Computed values

We ran PBEsol on NiAl2 (P-3m1) and found that its heat of formation is -0.31 eV atom⁻¹.
When Ga4SeS3 (P3m1) (-2.4% biaxial strain in the (0001) plane) is calculated with PBE0@PBE, the computed direct band gap is 3.597 eV.
When trigonal Cs3Sb2Br9 (P-3m1) (uniaxial [1-100] strain of -1%) is calculated with MACE-MPA-0+D3(BJ) (machine-learned potential) (remark: without LO-TO splitting), the highest optical phonon frequency at Γ is 214 cm⁻¹. Experiment gives unstrained Cs3Sb2Br9 (trigonal layered halide perovskite, P-3m1) a highest zone-centre phonon of 210.9 cm⁻¹ (powder, Raman scattering).
When CuAlSiSe4 (I-4) (under biaxial strain of +3% in the (001) plane) is calculated with PBE, the out-of-plane strain normal to (001) is -2.876 %.
When NiHI (P6_3/mmc) is calculated with r2SCAN (remark: doubtful: it includes the strain energy of another functional's geometry), the heat of formation is 0.02 eV atom⁻¹.
We ran PET-OMat-S (machine-learned potential) on Y2CN (R-3m) and found that its elastic stiffness coefficient c44 is 84.45 GPa, its Poisson's ratio (Voigt–Reuss–Hill average) is 0.263, its polycrystalline P-wave velocity is 6.498 km s⁻¹, its isotropic aggregate V_S is 3.685 km s⁻¹ and its Debye temperature from elastic wave velocities is 488.1 K.
We ran SevenNet-0+D3(BJ) (machine-learned potential) on Mg4SnSiO8 (F-43m) (remark: without LO-TO splitting) and found that its highest optical phonon frequency at Γ is 771 cm⁻¹.
We ran SevenNet-l3i5 (machine-learned potential) on YLaO3 (P3m1) and found that its heat of formation is -3.44 eV atom⁻¹.